With rigid-ion Morse (force field), we obtain for silicon dioxide (P6_222, No. 180) (uniaxial [0001] strain of +1%) a V/N of 13.9 Å³ per atom. In the lab, unstrained SiO2 (P6222) shows a volume of 13.23 Å³/atom (diffraction). With SevenNet-0 (machine-learned potential), we obtain for antifluorite rubidium monoxide a lowest zone-centre optic mode frequency (negative when imaginary) of 95.29 cm-1.